Q: What does TPSSh give for Na4TeO5 (space group I4) (+1% biaxial strain in the (110) plane)?
A: The theoretical E_g is 2.98 eV.

Measurements on unstrained Ge (P43212) find a volume of 20.45 Å³/atom (diffraction).
Task: estimate the HSE06 result for germanium-III (ε_biax = -0.5% in the (001) plane).
Answer: cell volume per atom 20.6 Å^3/atom

Q: What does PBEsol give for YbHg2P2 (space group P-3m1) (remark: doubtful)?
A: The elastic stiffness c11 is 118.8 GPa.

Q: What does AM05 give for FeCoNi2 (space group I4/mmm)?
A: The net magnetic moment μ is 1.40 Bohr magnetons per atom.

Task: estimate the HISS result for MnCoB2 (space group Pmc2_1, #26) (at a pressure of 6 GPa).
Answer: theoretical E_g 0.00 eV

Q: What does PET-MAD-S 1.6 (machine-learned potential) give for BeZn5S4Te2 (space group P3m1, #156) (remark: without LO-TO splitting)?
A: The top zone-centre optical mode is 580 cm^-1.

Q: What does r2SCAN give for InAl5P2As4 (space group P3m1, #156) (ε_biax = -1.5% in the (0001) plane)?
A: The theoretical minimum direct band gap is 1.685 eV.

Q: What does PBEsol give for Co3IrNi2 (space group P2/m, #10)?
A: The cell volume per atom is 11.2 Å^3/atom.

Task: estimate the r2SCAN result for Sc2GeO4 (space group Fd-3m, #227).
Answer: formation enthalpy -2.92 eV per atom

Q: What does PBEsol give for FeRhAu (space group P4/nmm, #129)?
A: The D_calc is 13.98 g/cm^3, the ⟨d_NN⟩ is 2.616 Å, the a-axis length is 2.727 Å, the c is 11.36 Å and the average nearest-neighbor distance at the 12-coordinate Au site is 2.808 Å.

Q: What does r2SCAN give for NiCo5Ge3 (space group P6_3/mcm, #193) (at a pressure of 2 GPa) (remark: doubtful)?
A: The cell volume per atom is 11.3 Å^3/atom.

Task: estimate the MACE-MPA-0 (machine-learned potential) result for Mg2Cd3S3Se2 (space group Imm2, #44) (uniaxial [001] strain of +0.5%).
Answer: cell volume per atom 26.6 Å^3/atom

Task: estimate the PET-OMat-S (machine-learned potential) result for Ca2CoPtN (space group P4/mmm, #123).
Answer: elastic stiffness c44 32.97 GPa, Poisson's ratio ν_H in the Hill approximation 0.287, polycrystalline P-wave velocity 4.734 km/s, polycrystalline transverse sound velocity 2.587 km/s and Debye temperature derived from elastic moduli 330.4 K

Q: What does PBEsol give for RuNiAl2 (space group P4/mmm, #123) (ε_biax = +2% in the (100) plane)?
A: The cell volume per atom is 12.8 Å^3/atom.

Q: What does r2SCAN give for ScSiGeTaO8 (space group I-4m2, #119) (ε_biax = +1.6% in the (001) plane)?
A: The a-axis length is 6.661 Å, the c is 5.994 Å, the D_calc is 5.678 g/cm^3, the ⟨d_NN⟩ is 1.758 Å, the smallest first-neighbour distance of germanium is 1.741 Å and the largest Ge–ligand distance in the first coordination shell is 1.741 Å.

Q: What does N12 give for Cd2Hg3S2Se3 (space group Cm, #8) (ε_biax = -1.2% in the (100) plane)?
A: The strain energy per atom is 2.057 meV per atom and the average in-plane stress (tensile positive) is -0.886 GPa.

Q: What does PBEsol give for LiIn2GaI4 (space group P2/m, #10)?
A: The electron effective mass is 0.23 m_0.

Q: What does PBEsol give for NiCu4Ag2In2 (space group C2/m, #12)?
A: The frequency of the lowest Γ-point optical mode (negative values denote imaginary frequencies) is 66.33 cm^-1.

Task: estimate the r2SCAN result for InGa2Al3P6 (space group R3, #146) (lattice fixed to that of InGa2Al3As6).
Answer: ⟨d_NN⟩ 2.464 Å and average nearest-neighbor distance at the 4-coordinate P site 2.488 Å

Q: What does SevenNet-l3i5 (machine-learned potential) give for NaAlSiTe4 (space group I-4, #82)?
A: The frequency of the lowest Γ-point optical mode (negative values denote imaginary frequencies) is 31.12 cm^-1.

Task: estimate the HISS result for Ca3ZnO (space group Pm-3m, #221).
Answer: DOS within ~0.2 eV of E_F 0.408 states/eV per atom

Q: What does PET-OMat-S (machine-learned potential) give for Ca4Se3 (space group R-3m, #166)?
A: The formation enthalpy is -1.68 eV per atom.

Q: What does PBEsol give for Li2SrO2 (space group P-3m1, #164)?
A: The elastic stiffness c33 is 184.4 GPa, the elastic stiffness c44 is 63.41 GPa, the Poisson's ratio ν_H in the Hill approximation is 0.235, the polycrystalline P-wave velocity is 6.469 km/s, the polycrystalline transverse sound velocity is 3.809 km/s and the Debye temperature derived from elastic moduli is 550.9 K.

Task: estimate the MS-B86bl result for RbCrF3 (space group C2/m, #12).
Answer: net magnetic moment μ 0.80 Bohr magnetons per atom